Computed values

CsRb$_3$Ni$_2$Bi$_4$ (space group No. 38) was studied in r2SCAN meta-GGA, where its volume equals 36.9 Å3/atom.

Within SevenNet-0 (machine-learned potential), CdAl$_4$Sb$_4$S (space group No. 160) is found to have a bulk modulus K of 48 GPa.

A neutral Sr interstitial in Ba4Sr5Ir (space group I4/mmm) (30-atom cell) was studied in r2SCAN meta-GGA, where its maximum host-atom displacement equals 1.502 Å.

A neutral N vacancy (next to 2 Hf and 4 Ti) in Hf3TiN4 (space group P4/mmm) (32-atom cell, from the pure elements) was studied in DFT (PBEsol), where its energy of formation equals 2.83 eV.

As substituting for Bi (next to 1 Sb and 5 Se) in Bi3SbSe3 (space group P21/m) (1 in 12) was studied in DFT-LDA (remark: doubtful: it includes the strain energy of another functional's geometry), where its ΔE$_{sub}$ equals 0.80 eV.

Within r²SCAN+SOC, Sn at the Ir position in Ba$_2$IrO$_4$ (space group No. 139) (1 in 5) is found to have a ΔE$_{sub}$ of -3.24 eV.

Ag at the Pd position (6-fold site) in LuPdAl (space group No. 157) (1 in 9) was studied in HSE06 hybrid DFT, where its ΔE$_{sub}$ equals 1.86 eV.

Within r2SCAN meta-GGA, a film with its surfaces parallel to the (100) planes of Ti$_2$Pd$_2$Ag (about 15 Å thick (on the ordered crystal's own axes)) (remark: doubtful: the cells may be in different spin or electronic states, so their differences needn't come from the stated change) is found to have a work function of 3.93 eV.

A neutral Ge vacancy in YNi2GeP (space group I4mm) (25-atom cell) was studied in v2-sregTM, where its DOS within ~0.4 eV of E$_F$ equals 0.607 states/eV per atom.

Au substituting for Ru in hcp Ru (space group P63/mmc) (1 in 36) was studied in MACE-MPA-0 (machine-learned potential), where its ΔE$_{sub}$ equals 1.52 eV.

Within HSE06 hybrid DFT, HoCsSe$_2$ (space group No. 166) is found to have a magnetization M of 1.00 μ_B/atom.

Within vdW-DF2, In at the Si position (site 3 of 3) in Nb$_5$Si$_3$ (space group No. 69) (1 in 12) is found to have a DOS within ~0.4 eV of E$_F$ of 0.455 states/eV per atom.

Within HSE06 hybrid DFT, Ta at the Nb position in LaNbO$_4$ (space group No. 88) (1 in 8) is found to have a calculated maximum gap around the Fermi energy of 5.793 eV and a calculated energy gap between occupied and unoccupied states of 5.793 eV. In the lab, LaNbO4 (C2/c) shows an optical gap of 4.35 eV (from a fit that allows for excitons, at an unstated temperature, by diffuse reflectance, on a powder).

Within vdW-DF2, a neutral vacancy on the Ta sublattice in Hf$_3$TaRu$_2$ (space group No. 123) (24-atom cell, from the pure elements) (remark: doubtful: it includes the strain energy of another functional's geometry) is found to have an energy of formation of 0.90 eV.

the LuAu$_4$(110) surface (space group No. 87) (14.1 Å film) was studied in WC (remark: doubtful: it includes the strain energy of another functional's geometry), where its surface formation energy equals 1.37 J m⁻².

the Y$_6$GaTe$_5$(010) surface (space group No. 12) (19.2 Å film) was studied in PET-OMat-S (machine-learned potential), where its surface formation energy equals 0.53 J m⁻².